Simulation summary

1. C2NbTi [#166]: anisotropic Eliashberg theory in PBEsol T_c (aniso. Eliashberg) 3.3 K
2. RuSi3Y [#107]: anisotropic Eliashberg theory in PBEsol T_c (aniso. Eliashberg) 2.4 K
3. Sc6O5N [P-3m1]: anisotropic Eliashberg theory in PBEsol T_c (aniso. Eliashberg) 8.0 K
4. BeCo3Si4 [#12]: anisotropic Eliashberg theory in PBEsol T_c (aniso. Eliashberg) 1.4 K
5. rocksalt NZr [#225]: anisotropic Eliashberg theory in PBEsol T_c (aniso. Eliashberg) 8.9 K [observed: superconducting temperature = 10.7 K (B1, NaCl type)]
6. PdZnAs [F-43m]: anisotropic Eliashberg theory in PBEsol T_c (aniso. Eliashberg) 4.7 K
7. B12Zr [#225]: anisotropic Eliashberg theory in PBEsol T_c (aniso. Eliashberg) 2.6 K [observed: superconducting temperature = 6 K (UB12 type, single crystal)]
8. B6Cr2SiV2 [#65]: anisotropic Eliashberg theory in PBEsol T_c (aniso. Eliashberg) 0.0 K
9. hexagonal B2Mg: anisotropic Eliashberg theory in PBEsol T_c (aniso. Eliashberg) 26.4 K [observed: superconducting temperature = 39 K (by resistivity and magnetic susceptibility, on a polycrystal)]
10. LiMgCoB6 [Pmma]: anisotropic Eliashberg theory in PBEsol T_c (aniso. Eliashberg) 4.4 K
11. GeInTe2 [#166]: anisotropic Eliashberg theory in PBEsol T_c (aniso. Eliashberg) 4.5 K
12. In3O4 [#227]: anisotropic Eliashberg theory in PBEsol T_c (aniso. Eliashberg) 23.6 K